DFT results

[DFT (PBE)] ZnSb2TiS6 [R3]: electron effective mass m* = 0.72 m_0
[TASK] Hg6S5Se [P3m1] (remark: doubtful: the gap is so narrow that the bands may be inverted): electron effective mass m* = 0.05 m_0
[rev-vdW-DF2] WMo3S3Te5 [Pm] (remark: doubtful): electron effective mass m* = 0.61 m_0
[r2SCAN+D4] InBiSb4Se6Te3, free-standing 2D crystal, +1.2% in-plane biaxial strain (remark: doubtful): electron effective mass m* = 0.30 m_0
[revTPSS] In3Ga3WO12 [R3]: electron effective mass m* = 0.25 m_0
[r2SCAN meta-GGA] LiAlSbNbO6 [Pm] (remark: doubtful): electron effective mass m* = 1.82 m_0
[TPSS] indium monosulfide, free-standing 2D crystal, uniaxial strain ε_yy = -1.5%, y in-plane and ⊥ shortest lattice vector: electron effective mass m* = 0.26 m_0
[DFT (PBEsol)] TlSe-type thallium indium ditelluride, shear strain of +3% between the [100] and [001] directions: electron effective mass m* = 0.17 m_0
[DFT (PBEsol)] Si2GeO6 [C222], (100) biaxial strain, ε_∥ = +2%, ε_⊥ = 0: electron effective mass m* = 0.53 m_0
[optB88-vdW] ScLiH2F2 [R3m] (remark: doubtful): electron effective mass m* = 3.81 m_0
[DFT (PBEsol)] AlIn4GaTe3Se3, sheet, +1.5% biaxial strain in its plane: electron effective mass m* = 0.14 m_0
[WC] Ga3AlO6 [Cm], shear strain of +4.5% between the [100] and [010] directions: electron effective mass m* = 0.26 m_0
[r2SCAN meta-GGA] Al3P2As [P3m1]: electron effective mass m* = 0.33 m_0
[DFT (PBEsol)] Sr2BiNbO6 [I4/m]: electron effective mass m* = 0.57 m_0
[DFT (PBE)] K2AgF3 [P-3m1]: electron effective mass m* = 0.69 m_0
[PBEsol+U] KLaTi2O6 [Fm-3m]: electron effective mass m* = 0.61 m_0
[DFT (PBEsol)] gallium telluride, free-standing 2D crystal, +2% in-plane biaxial strain (remark: doubtful): electron effective mass m* = 0.27 m_0
[PW91] PbHg2SeTe2 [Imm2]: electron effective mass m* = 0.21 m_0
[r2SCAN meta-GGA] aluminum niobate [P-4m2], lattice parameters set to ScNbO4 values (remark: doubtful): electron effective mass m* = 0.71 m_0
[DFT (PBEsol)] mullite-type Bi2Al4O9, (001) biaxial strain, ε_∥ = -2.25%, ε_⊥ = 0: electron effective mass m* = 0.55 m_0
[DFT (PBEsol)] In3AlP2As2 [Cm]: electron effective mass m* = 0.05 m_0
[SCAN] CsCl-type cesium iodide, P = 8 GPa: electron effective mass m* = 0.40 m_0 [measured: CsI (CsCl type, Pm-3m) at ambient pressure: electron mass 0.96 m_e (polaron mass)]
[DFT (PBEsol)] zinc-blende ZnS [F-43m], +1.6% uniaxial strain along [001], other dimensions held: electron effective mass m* = 0.17 m_0 [measured: unstrained ZnS (zincblende, F-43m): electron mass 0.34 m_e (average mass at zone centre)]
[DFT (PBEsol)] cubic strontium titanate, P = 7.5 GPa: electron effective mass m* = 0.51 m_0 [measured: SrTiO3 (Pm-3m): electron mass 1.8 mₑ (roughly, a density-of-states mass, at light doping, below 9 K, from the electronic specific heat, on Nb-doped single crystals)]